Simulation summary

According to PBE+D3(BJ), trigonal Mo1 S1 Se1 (P3m1) has an a-axis length of 3.211 angstrom and a lattice constant c of 24.80 angstrom. As measured, Mo1 S1 Se1 (P3m1) has a = 3.25 Å (film, 1 layer, 13 K, STM height profile).
According to DFT-PBE, N on the O site (site 2 of 3) in orthorhombic O5 Ta2 (Cmmm) (10% N-doped) has an a-axis length of 3.907 angstrom, a cell parameter along the b axis of 13.15 angstrom, a lattice constant c of 3.900 angstrom, an average distance from the dopant site to its 3 nearest neighbors of 2.099 angstrom and a relative change in mean atomic volume of 1.222 %.
At the r2SCAN+D3(BJ) level, TiSnS2Te2 (P3m1) shows an a-axis length of 3.736 angstrom and a lattice constant c of 12.74 angstrom.
At the DFT-PBE level, Cl on the O site (site 1 of 2) in tetragonal Ba1 O3 Zr1 (P4/mmm) (5.56% Cl doping, +1.5% biaxial strain in the (001) plane) shows an a-axis length of 4.300 angstrom, a lattice constant c of 4.241 angstrom, an average distance from the dopant site to its 2 nearest neighbors of 2.438 angstrom and a relative change in mean atomic volume of 0.910 %.
According to DFT-r2SCAN, tetragonal Co1 Si3 Th1 (I4mm) has an a-axis length of 4.159 angstrom and a lattice constant c of 9.437 angstrom.
At the DFT-PBEsol level, Hg substituting for Cd (site 1 of 2) in Cd2ZnTe3 (P3m1) (1 in 8) shows an a-axis length of 4.478 angstrom, a lattice constant c of 11.01 angstrom, an average distance from the dopant site to its 4 nearest neighbors of 2.794 angstrom and a relative change in mean atomic volume of 0.214 %.
At the DFT-PBE level, Ga substituting for Al in VCr2AlO6 (R3) (1 in 4) (remark: not the ground state) shows an a-axis length of 5.001 angstrom, a lattice constant c of 13.59 angstrom, an average distance from the dopant site to its 6 nearest neighbors of 2.016 angstrom and a relative change in mean atomic volume of 0.867 %.
According to DFT-r2SCAN, Pb substituting for In in Ag3In (C2/m) (25% Pb) has an a-axis length of 12.74 angstrom, a cell parameter along the b axis of 3.024 angstrom, a lattice constant c of 9.955 angstrom, an average distance from the dopant site to its 12 nearest neighbors of 3.179 angstrom and a relative change in mean atomic volume of 3.237 %.
At the DFT-PBEsol level, a (110) film of Bi1 Na1 (~14 Å slab cut parallel to the {100} planes of the cubic parent structure) shows an a-axis length of 4.806 angstrom, a cell parameter along the b axis of 4.809 angstrom, an avg. NN distance rNN of 3.265 angstrom and a distance between the outermost atomic planes of 12.50 angstrom.
According to DFT-PBE, B27 TiSi has an a-axis length of 6.533 angstrom, a cell parameter along the b axis of 3.647 angstrom, a lattice constant c of 5.006 angstrom, a calculated density of 4.230 g/cm^3, an avg. NN distance rNN of 2.487 angstrom and a shortest interatomic distance of 2.406 angstrom. Experimentally, TiSi (Pnma) has a = 6.55, b = 3.64, c = 4.99 Å (published cell of synthetic TiSi, on the paper's own axes) and a density of 4.24 g/cm³ (orthorhombic).
At the DFT-PBEsol level, O substituting for N (next to 1 Ge and 2 Si) in GeSi5N8 (I-4) (1 in 16) shows an a-axis length of 6.513 angstrom, a lattice constant c of 6.626 angstrom, an average distance from the dopant site to its 3 nearest neighbors of 1.884 angstrom and a relative change in mean atomic volume of 1.606 %.
At the PBE+D3(BJ) level, monoclinic Ge1 S2 Se2 Sn1 (Pm) shows an a-axis length of 5.859 angstrom, a cell parameter along the b axis of 3.630 angstrom, a lattice constant c of 6.302 angstrom, a calculated density of 5.122 g/cm^3, an avg. NN distance rNN of 2.526 angstrom and an angle β between the conventional lattice vectors a and c of 90.10 deg.
According to DFT-PBEsol, Zn15InS16 (P3m1) has an a-axis length of 7.631 angstrom and a lattice constant c of 12.54 angstrom.
According to DFT-PBE, N substituting for O (site 4 of 5) in Mg2Zn3O5 (R3m) (20% N) has an a-axis length of 3.262 angstrom, a lattice constant c of 40.79 angstrom, an average distance from the dopant site to its 4 nearest neighbors of 2.040 angstrom and a relative change in mean atomic volume of 1.742 %.
At the DFT-PBE level, orthorhombic O4 Si1 Ti1 (Cmmm) shows an a-axis length of 6.298 angstrom, a cell parameter along the b axis of 6.363 angstrom and a lattice constant c of 2.804 angstrom.
At the DFT-PBE level, Co substituting for Ni in NiSi2 (Fm-3m) (1 in 8) shows an a-axis length of 5.425 angstrom, an average distance from the dopant site to its 8 nearest neighbors of 2.321 angstrom and a relative change in mean atomic volume of -1.084 %.
According to DFT-PBEsol, omega-WB2 has an a-axis length of 3.000 angstrom and a lattice constant c of 13.95 angstrom. In experiments on it, a = 2.985, c = 13.878 Å (W2B5 type, arc-melted, X-ray powder diffraction).
According to DFT-PBEsol, Te substituting for I in NaI (Fm-3m) (12.5% Te) has an a-axis length of 6.385 angstrom, an average distance from the dopant site to its 6 nearest neighbors of 3.196 angstrom and a relative change in mean atomic volume of -0.330 %.
According to PBE+D3(BJ), rhombohedral Cl2 N2 Nb1 Sb1 (R3m) has an a-axis length of 3.551 angstrom, a lattice constant c of 28.59 angstrom, a calculated density of 5.005 g/cm^3, an avg. NN distance rNN of 2.316 angstrom and an average spacing between adjacent layers of 9.529 angstrom.
According to r2SCAN+D3(BJ), Ga substituting for Ge in GeSiC2 (P-6m2) (1 in 9) has an a-axis length of 3.156 angstrom, a lattice constant c of 6.983 angstrom, an average distance from the dopant site to its 3 nearest neighbors of 1.850 angstrom and a relative change in mean atomic volume of 0.244 %.
At the DFT-r2SCAN level, Ge on the As site (8-fold site) in tetragonal As3 Hf2 Si1 (P-4m2) (site fraction 1/12) shows an a-axis length of 3.633 angstrom, a lattice constant c of 8.186 angstrom, an average distance from the dopant site to its 8 nearest neighbors of 2.686 angstrom and a relative change in mean atomic volume of -0.273 %.
At the DFT-PBEsol level, cubic Co1 Fe1 (Pm-3m) shows an a-axis length of 2.798 angstrom, a calculated density of 8.705 g/cm^3, an avg. NN distance rNN of 2.423 angstrom and a shortest interatomic distance of 2.423 angstrom. Experiment gives Co1 Fe1 (Pm-3m) a = 2.856 Å and a density of 8.23 g/cm³ (wairauite, calculated from X-ray cell).
At the DFT-PBE level, NbW2 (I4/mmm) shows an a-axis length of 3.215 angstrom, a lattice constant c of 9.694 angstrom, a calculated density of 15.27 g/cm^3, an avg. NN distance rNN of 2.770 angstrom and a shortest interatomic distance of 2.751 angstrom.
At the DFT-PBE level, H on the O site (2-fold site) in tetragonal Hf1 O6 Sr2 Zr1 (I4/m) (site fraction 1/18) shows an a-axis length of 5.812 angstrom, a lattice constant c of 8.373 angstrom, an average distance from the dopant site to its 2 nearest neighbors of 2.163 angstrom and a relative change in mean atomic volume of 0.437 %.